Simulation summary

PBEsol gives monoclinic Sr3V2O8 (strontium orthovanadate) [C2, #5] a shortest distance from V to its first shell of neighbours of 1.698 Å and a longest distance from V to its first shell of neighbours of 1.717 Å.
vdW-DF-C09 gives monoclinic Nb2ReS6 [Cm, #8] a calculated band gap of 0.0 eV.
SCAN+rVV10 predicts that tetragonal TaIr [P4/nmm, #129] has an energy of formation of -0.4 eV per atom.
PET-OMat-S (machine-learned potential) predicts that Ti2Au2AlGa [P-4m2] has a volume of 19 Å³ per atom.
PBEsol gives trigonal Zr6C [P-31m, #162] an elastic constant C33 of 175.2 GPa, an elastic constant C44 of 42.00 GPa, a Poisson's ratio (Hill average) of 0.304, a longitudinal speed of sound in a polycrystal of 5.133 km/s, a transverse speed of sound in a polycrystal of 2.722 km/s and an elastic Debye temperature of 331.3 K.
mBJ predicts that hexagonal Hf2N2Se [P6_3/mmc, #194] ((0001) plane strained biaxially by -1.6%) has a mean electron mass of 0.43 electron masses.
LDA predicts that rhombohedral ZnAs2Te [R3m, #160] ((0001) plane strained biaxially by +1%) has an energy relative to the unstrained cell of 1.612 meV/atom and a mean in-plane stress, positive in tension of 1.039 GPa.
In experiments on unstrained Bi2Se3 (Pnma), the volume is 28.11 Å³/atom (diffraction). GFN1-xTB (tight binding) gives orthorhombic bismuth selenide (uniaxial [010] strain of +0.75%) (remark: doubtful: it relaxed to a cell whose proportions differ from the given one's by over 8%) a volume of 25 Å³ per atom.
PET-MAD-S 1.6 (machine-learned potential) gives hexagonal Ta4Ti3 [P6/mmm, #191] (remark: doubtful: the cell is unstable against strain in DFT) a bulk modulus of 139 GPa.
When LiTaO3 (R3c) is measured, the band gap is 4.7 eV. AM05 gives LiNbO3-type lithium tantalate a calculated band gap of 3.7 eV.
r²SCAN+rVV10 gives monoclinic VSnSe3Te [C2/m, #12] (cell parameters taken from VPtSe3Te) a calculated band gap of 0.0 eV.
PBEsol gives CsCl-type cobalt monosilicide [Pm-3m, #221] a density of states within about 0.2 eV of the Fermi level of 0.901 states/eV per atom, a mean Fermi velocity of 2.449 10⁵ m/s, a spin polarisation near the Fermi level of -54.25 % and a largest spin moment on one atom of 0.473 μB.
LDA predicts that trigonal CuAuNiSn2 [P3m1, #156] (remark: doubtful: it includes the strain energy of another functional's geometry) has an energy of formation of -0.1 eV per atom.
r2SCAN predicts that triclinic Fe3As2O8 [P-1, #2] (under biaxial strain of +2% in the (001) plane, other dimensions fixed) has a largest spin moment on one atom of 3.492 μB and a mean in-plane stress, positive in tension of 4.195 GPa.
r2SCAN predicts that orthorhombic CoCu4In7 [Cmm2, #35] has an energy of formation of 0.1 eV per atom.
r2SCAN gives tetragonal Ti2VSi2 [P4/mbm, #127] (cell parameters taken from Hf2VSi2) a mean distance to the nearest neighbour of 2.543 Å and a mean distance from the Ti site to its 6 nearest neighbours of 2.714 Å.